First-principles data

- Al₅PAsSb₃ in R3m, no. 160: hybrid DFT (HSE06) calculated lowest direct bandgap 1.010 eV
- Ga₃VO₇ in R3m, no. 160, under biaxial strain of +2% in the (112̄0) plane: hybrid DFT (HSE06) calculated energy band gap 4.96 eV
- CdZn₇S₄Se₄ in P3m1, no. 156: PET-OMat-S (machine-learned potential) ΔE_f -0.72 eV per atom
- Ti3InN in Pm-3m, -2% biaxial strain in the (001) plane: DFT (r2SCAN) mean in-plane stress σ_∥ (positive = tensile) -1.347 GPa
- V₅Ru₃ in Cmmm, no. 65: HSE12 atomic volume 12.9 Å³/atom
- LuZnAl in Imma, no. 74: DFT-PBEsol atomic volume 18.1 Å³/atom
- MgZn₄SeTe₄ in Imm2, no. 44: DFT (r2SCAN) conduction-band effective mass 0.13 m_e
- Ga4SnSb2Te in I-42m: PBEsol0+SOC atomic volume 28.5 Å³/atom
- KICl in Cm: DFT-PBEsol (remark: doubtful) conduction-band effective mass 0.84 m_e
- Be3Cd5S8 in R3m: DFT-PBEsol (remark: doubtful) lattice contribution to the c-axis thermal conductivity at 300 K 3.591 W/(m·K)
- PdZnF₆ in R3̄, no. 148: mBJ calculated energy band gap 3.17 eV
- MgHgZn3S5 in R3m: hybrid DFT (HSE06) atomic volume 21.6 Å³/atom
- Sn₂GeSi in I4̄2d, no. 122: HISS calculated energy band gap 1.04 eV
- In₄PN₃ in Cm, no. 8: DFT (r2SCAN) (remark: without LO-TO splitting) highest Γ-point phonon frequency 520 cm-1
- ZnSiAs₂ in R3m, no. 160: WC average DOS within approximately ±0.2 eV of the Fermi level 0.149 states/eV per atom
- MgCdTe₂ in P4/mmm, no. 123: rev-vdW-DF2 average DOS within approximately ±0.2 eV of the Fermi level 0.359 states/eV per atom, average v_F 3.938 10⁵ m/s
- Ni₂In in Fd3̄m, no. 227: TPSS atomic volume 13.6 Å³/atom [measured: Ni2In (P63/mmc): volume 12.97 Å³/atom (diffraction)]
- ZrSn3S6Se2 in R-3m: DFT-PBEsol (remark: doubtful) harmonic mean of the directional hole effective masses 0.797 m_e
- Ag₂GaBS₄ in I4̄, no. 82: DFT-PBEsol harmonic mean of the directional hole effective masses 0.762 m_e, shear modulus (VRH average) 22.16 GPa, Young's modulus E in the Hill approximation 61.21 GPa, elastic stiffness coefficient c11 115.2 GPa, elastic stiffness coefficient c12 75.68 GPa
- CsRbBi₂S₄ in C2, no. 5: MS1 calculated lowest direct bandgap 2.245 eV
- BaBiO2I in I4mm: hybrid DFT (HSE06) calculated lowest direct bandgap 3.102 eV
- Si₃C in P3̄m1, no. 164, uniaxial [112̄0] strain of +3%: HSE12s calculated energy band gap 0.00 eV
- gamma′-TiCo₃, under biaxial strain of +1.2% in the (110) plane: MEAM (force field) lowest optical-branch frequency at the BZ center (negative for an imaginary mode) 167.8 cm-1
- SrSnO₃ in Cmcm, no. 63, uniaxial [100] strain of -0.8%: DFT (r2SCAN) strain energy per atom 0.826 meV per atom, σ (uniaxial, tension positive) -2.515 GPa
- Ba2SrAl2AsP3 in Cm: hybrid DFT (HSE06) calculated lowest direct bandgap 0.960 eV
- Y₂ZnIn in P4/mmm, no. 123, uniaxial strain ∥ [001]: +2.4%, transverse dimensions constant: DFT (r2SCAN) lowest optical-branch frequency at the BZ center (negative for an imaginary mode) 97.63 cm-1
- CoPtCu10 in C2/m, at 6 GPa: DFT-PBEsol atomic volume 11.3 Å³/atom
- NaAg2BiBr3Cl3 in P1: DFT-PBEsol ⟨ε_∞⟩ 4.500, orientationally averaged refractive index in the long-wavelength limit 2.121
- KRhS₂ in R3̄m, no. 166: MACE-MPA-0 (machine-learned potential) (remark: without LO-TO splitting) highest Γ-point phonon frequency 328 cm-1
- Al₂B₃N₅ in I4̄m2, no. 119, under biaxial strain of -2% in the (100) plane: DFT (LDA) calculated lowest direct bandgap 2.921 eV
- K₂TiBr₄Cl₂ in I4/mmm, no. 139: r²SCAN+rVV10 (remark: doubtful) harmonic mean of the directional hole effective masses 0.994 m_e
- TaRu₅Si₄ in P4/mmm, no. 123: PBEsol+DMFT long-time d-shell moment in the paramagnet (maximum over sites) 0.038 μB, largest instantaneous d-shell magnetic moment 1.440 μB, ratio of the quasiparticle effective mass to the band mass 1.062